According to HSE06@PBE, a sheet of CaH2O2 (space group P-3m1) (1 layer) has a calculated band gap of 5.34 eV.

According to DFT-PBEsol, the (100) surface plane of tetragonal MoNTa (space group P4/nmm) (7.7 Å thin film) has a work function of 4.06 eV.

According to BLYP+D3(BJ), a thallium-for-cadmium substitution in a sheet of cadmium iodide (1 out of 12) has an electron affinity of 5.47 eV.

At the DFT-PBE level, N substituting for C (site 5 of 7) in 21R-SiC (space group R3m) (4.76% N) shows a lattice constant a of 3.089 Å, a lattice constant c of 52.99 Å, a mean distance from the doped site to its 4 nearest neighbours of 1.913 Å and a change in volume per atom of -0.566 %.

At the PW91 level, silicon-I shows a volume of 20.4 Å³ per atom. Measurements on it find a volume of 20.02 Å³/atom (diffraction).

According to DFT-r2SCAN, the (100) surface plane of C54 titanium digermanide (space group Fddd) (3.7 Å thin film) (remark: doubtful: it includes the strain energy of another functional's geometry) has a surface energy of 1.45 J/m².

According to revPBE+D3(BJ), a bismuth-for-tin substitution (next to 3 Se and 3 Te) in trigonal ordered SnSSe₀.₅Te₀.₅ (space group P3m1) (doped with 12.5% bismuth, biaxially strained by -0.75% in the ordered crystal's own (0001) plane) has a density of states within about 0.4 eV of the Fermi level of 0.326 states/eV per atom.

According to PBE+D3(BJ), a sheet of In2SeS (space group P3m1) (2 layers) (remark: doubtful) has an electron affinity of 4.85 eV.

According to DFT-PBE, orthorhombic ordered Li₄Si₀.₅Ge₀.₅O₄ (space group Amm2) has a shear modulus (Hill average) of 52.64 GPa, a Young's modulus (Hill average) of 131.5 GPa, a highest zone-centre vibration of the computed cell of 876.5 cm⁻¹, an energy of mixing from Li4GeO4 and Li4SiO4 in the Cmcm structure of 1.629 meV/atom, a Poisson's ratio (Hill average) of 0.249 and a longitudinal speed of sound in a polycrystal of 7.568 km/s.

At the DFT-PBEsol level, Pb substituting for In in Sc2InN3 (space group C2/m) (16.7% Pb) shows a calculated widest gap near the Fermi level of 0.856 eV and a calculated gap between filled and empty levels of 0.000 eV.

According to DFT-r2SCAN, a thin film exposing the (001) face of manganese ditelluride (~8 Å thick) has a density of states within about 0.2 eV of the Fermi level of 0.371 states/eV per atom, a spin polarisation near the Fermi level of 72.35 % and a largest spin moment on one atom of 3.647 μB.

At the DFT-PBE level, the (001) surface of RuCoSi2 (space group P21) (13.7 Å film) shows a work function of 4.41 eV.